First-principles data

r²SCAN+U run on Ca16NdCu31O64 in P-1 finished: cell volume per atom = 11.1 Å³ per atom
r2SCAN run on NbB2 in #12 finished: cell volume per atom = 9.4 Å³ per atom
r2SCAN run on Nd6Dy9H4O15F11 in Cm finished: cell volume per atom = 13.6 Å³ per atom
r²SCAN+rVV10 run on Hf2Cs2O5 in #12 finished: cell volume per atom = 20.0 Å³ per atom
r²SCAN+rVV10 run on ReNbO6 in #4 finished: cell volume per atom = 13.4 Å³ per atom
PBEsol run on NbTaC in #156 finished: cell volume per atom = 13.7 Å³ per atom
r²SCAN+rVV10 run on ScSiTeSe2 in #2 finished: cell volume per atom = 26.6 Å³ per atom
r²SCAN+rVV10 run on zincblende PbTe finished: cell volume per atom = 47.4 Å³ per atom [lab value: PbTe (Fm-3m): volume 33.60 Å³/atom (diffraction)]
BEEF-vdW run on bixbyite-type Al2O3 finished: cell volume per atom = 9.1 Å³ per atom [lab value: Al2O3 (R-3c): volume 8.53 Å³/atom (diffraction)]
r2SCAN run on Rh2GeAs in #31 finished: cell volume per atom = 15.3 Å³ per atom
r2SCAN run on Rh2Ga2Cu3YO12 in #201 finished: cell volume per atom = 9.9 Å³ per atom
r2SCAN run on Sc3ZrC2SbHF in #186 finished: cell volume per atom = 14.4 Å³ per atom
r2SCAN run on Zr13Pd10Cu3Sn13 in P1 finished: cell volume per atom = 21.1 Å³ per atom
PBEsol run on Co3Ti2Si in #194 finished: cell volume per atom = 11.9 Å³ per atom
r2SCAN run on InLa3O6 in #206 finished: cell volume per atom = 17.1 Å³ per atom
r2SCAN run on Nd24C2O35 in #2 finished: cell volume per atom = 15.6 Å³ per atom
r2SCAN run on CoAsP in #14 finished: cell volume per atom = 14.1 Å³ per atom
r²SCAN+rVV10 run on Nd18K2Te21 in #189 finished: cell volume per atom = 34.0 Å³ per atom
r2SCAN run on Ta8Ir8Sr15NaO48 in #1 finished: cell volume per atom = 12.6 Å³ per atom
r²SCAN+U+rVV10 run on TiO7N2 in #15 finished: cell volume per atom = 13.3 Å³ per atom
r2SCAN run on Pd2Te3 in R-3 finished: cell volume per atom = 24.6 Å³ per atom
r²SCAN+U run on NiCaO3 in #182 finished: cell volume per atom = 12.2 Å³ per atom
r2SCAN run on SnRh2Hf2Te in #115 finished: cell volume per atom = 20.6 Å³ per atom
r2SCAN run on GaLa3N in #221 finished: cell volume per atom = 26.1 Å³ per atom
r²SCAN+rVV10 run on Bi3Ca2Ba3 in #193 finished: cell volume per atom = 38.9 Å³ per atom
r²SCANh run on AgIn7V7O28(ClO4) in P1 finished: cell volume per atom = 13.7 Å³ per atom
r²SCAN+U run on Fe2YO5 in #2 finished: cell volume per atom = 11.7 Å³ per atom
r²SCAN+rVV10 run on Tb4As2Se3 in #8 finished: cell volume per atom = 27.2 Å³ per atom
r2SCAN run on La3N4H3 in P2/m finished: cell volume per atom = 14.9 Å³ per atom
r²SCAN+rVV10 run on K2Pt2In in Immm finished: cell volume per atom = 25.9 Å³ per atom
r²SCAN+rVV10 run on Hf2ON2 in #1 finished: cell volume per atom = 12.6 Å³ per atom
r2SCAN run on Al7Th6CsGe2Si9 in #187 finished: cell volume per atom = 22.4 Å³ per atom